Calculated properties

WC run on MoTa2HfC4 (space group R3m), +3% uniaxial strain along [1-100] finished: near-Fermi-level density of states (DOS, window half-width ≈ 0.2 eV) = 0.337 states/eV per atom
DFT-PBEsol run on Cu4Ag2PtNi (space group P4/mmm), +1.2% biaxial strain in the (001) plane finished: a-axis length = 4.316 angstrom, unit-cell parameter c = 11.22 angstrom, ρ_calc = 11.50 g/cc, ⟨dNN⟩ = 2.559 angstrom, shortest Pt–X distance (X in the first shell) = 2.593 angstrom, longest Pt–neighbour distance in the first coordination sphere = 3.052 angstrom
MACE-MPA-0 (machine-learned potential) run on FeLi3N2 (space group Ibam), at 8 GPa finished: mean atomic volume = 9 Å3/atom
DFT-PBEsol run on Cu5CdO6 (space group Cm) finished: near-Fermi-level density of states (DOS, window half-width ≈ 0.4 eV) = 0.875 states/eV per atom, spin polarisation of the electronic states near the Fermi level = -2.21 %, highest spin moment of any atom = 0.248 μB
DFT-PBE run on YTiO2S (space group P4/mmm) finished: ρ_calc = 4.552 g/cc, ⟨dNN⟩ = 2.201 angstrom, a-axis length = 3.889 angstrom, unit-cell parameter c = 4.845 angstrom, average Y-site bond length (12 nearest neighbors) = 2.987 angstrom
DFT-r2SCAN run on Mo2W2Se3STe4, sheet, +1.5% biaxial strain in its plane (remark: doubtful) finished: ionization potential (IP) = 5.6 eV
DFT (LDA) run on vacancy-ordered double perovskite PtCs2Cl6 (space group Fm-3m) finished: mean atomic volume = 26 Å3/atom [measured: volume = 29.35 Å³/atom (diffraction)]
GFN1-xTB (tight binding) run on ordered Sn0.2Si0.8C (space group R3m) finished: computed minimum direct band gap = 2.718 eV
DFT-r2SCAN run on Ga2MnO4 (space group Fd-3m) (remark: not the ground state; doubtful: it includes the strain energy of another functional's geometry) finished: E_form = -2.1 eV per atom
r2SCAN+D4 run on theta-CuAl2 (space group I4/mcm), at 6 GPa finished: near-Fermi-level density of states (DOS, window half-width ≈ 0.2 eV) = 0.303 states/eV per atom
DFT-PBE run on hexagonal-diamond Ge (space group P6_3/mmc) (remark: doubtful) finished: GH = 42.55 GPa, polycrystalline Young's modulus (Hill) = 103.2 GPa, ν (Hill average) = 0.213, Vickers hardness predicted by an empirical model = 6.425 GPa, polycrystalline longitudinal sound velocity = 4.812 km s⁻¹, transverse acoustic velocity vT in polycrystalline form = 2.907 km s⁻¹ [measured: Ge (Fd-3m): shear modulus = 56.4 GPa (isotropic-solid value), Young's modulus = 130.3 GPa (298 K, quasi-isotropic), microindentation hardness = 800 kgf/mm², or 7.85 GPa (single crystal), longitudinal speed of sound = 5.41 km/s, transverse speed of sound = 3.18 km/s (298 K, quasi-isotropic); Ge (phase not stated): Poisson's ratio = 0.279 (73 to 420 K)]
DFT-r2SCAN run on Nb2Ta2TiN5 (space group R3m) finished: mean atomic volume = 10 Å3/atom
MACE-MPA-0 (machine-learned potential) run on NiFeB2 (space group P2_1/m), +1.5% uniaxial strain along [100], other dimensions held finished: strain energy = 2.262 meV per atom, uniaxial normal stress (compression negative) = 5.901 GPa
DFT-r2SCAN run on bcc Fe finished: mean atomic volume = 12 Å3/atom [measured: volume = 11.73 Å³/atom (diffraction)]
DFT-r2SCAN run on V2CoAg2O7 (space group P-42_1m) finished: highest spin moment of any atom = 2.630 μB
DFT-PBEsol run on Co2LaAs2 (space group I4/mmm), on the lattice of LaPd2As2 finished: near-Fermi-level density of states (DOS, window half-width ≈ 0.2 eV) = 0.684 states/eV per atom, spin polarisation of the electronic states near the Fermi level = -14.65 %, highest spin moment of any atom = 0.979 μB